Calculated properties

In experiments on Ga2S3 (Cc), the volume is 21.34 Å³/atom (294 K, diffraction).
Task: estimate the PBE result for monoclinic Ga2S3 (space group Cc).
Answer: mean atomic volume 22.9 Å^3/atom

Experimentally, Ta4AlC3 (P63/mmc) has a volume of 12.64 Å³/atom (293 K, diffraction).
Task: estimate the HSEsol result for Ta4AlC3 (space group P63/mmc).
Answer: mean atomic volume 12.4 Å^3/atom